First-principles data

[DFT-PBEsol] (11-20)-oriented Cd2ZnSe3 surface (space group P3m1, trigonal), 8.4 Å film: computed E_gap = 1.49 eV [observed: bulk Cd2ZnSe3 (alloy, P63mc): band gap = 1.99 eV (295 K, photoluminescence)]
[HSEsol] Pt2B (space group P63/mmc, hexagonal), tantalum incorporated on the platinum sublattice (Ta_Pt), 1 in 16: mean density of states in a window of roughly ±0.4 eV centred on EF = 0.359 states/eV per atom
[r2SCAN+rVV10] CsKCdPb (space group Ama2, orthorhombic), barium incorporated on the potassium sublattice (Ba_K), 25% Ba: computed largest gap near EF = 0.265 eV, computed occupied-unoccupied gap = 0.000 eV
[HISS] (11-20)-oriented Al4NP3 surface (space group R3m, rhombohedral), 3.7 Å film: ionisation energy = 6.70 eV
[MVS] In4Hf3O12 (space group P1, triclinic) (remark: doubtful): directional harmonic mean hole mass ⟨1/mh*⟩⁻¹ = 2.378 m_0
[DFT-r2SCAN] Ir3Cu4Al3 (space group P2/m), (100) surface, 5.6 Å film: vacuum work function = 4.59 eV
[HSEsol] Ru2NiAl2 (space group I4mm, tetragonal), neutral aluminum antisite on the ruthenium site (Al_Ru) (next to 8 Al, 1 Ni and 5 Ru), 25-atom cell: mean density of states in a window of roughly ±0.4 eV centred on EF = 0.524 states/eV per atom
[DFT-PBEsol] (11-20)-oriented Hf4AuGaN2 surface (space group P-6m2, hexagonal), 6.4 Å film: vacuum work function = 3.39 eV